When Ni₃PdS₄ in P4₂/m (compare: mixture) is calculated with LDA, the LDA equilibrium volume is 14.25 Å3/atom and the formation energy in the local density approximation is -0.397 eV per atom.
When Sc₄Rh₇Ge₆ in Im3̄m (compare: mixture) is calculated with LDA, the LDA equilibrium volume is 15.08 Å3/atom and the formation energy in the local density approximation is -0.991 eV per atom.
We ran LDA on Zr₅Al₃B in P6₃/mcm (compare: mixture) and found that its LDA equilibrium volume is 17.91 Å3/atom and its formation energy in the local density approximation is -0.484 eV per atom.
We ran LDA on CsCl-type LaMg (compare: elements) and found that its LDA equilibrium volume is 28.75 Å3/atom and its formation energy in the local density approximation is -0.079 eV per atom. Experimentally, LaMg (Pm-3m) has a volume of 31.17 Å³/atom (diffraction) and a formation enthalpy of -17.991 kJ/mol (298 K).
When LaPtCd₂ in Cmcm (compare: mixture) is calculated with LDA, the LDA equilibrium volume is 21.82 Å3/atom and the formation energy in the local density approximation is -0.690 eV per atom.
When Y2BiAs in R-3m (compare: mixture) is calculated with LDA, the LDA equilibrium volume is 26.10 Å3/atom and the formation energy in the local density approximation is -1.297 eV per atom.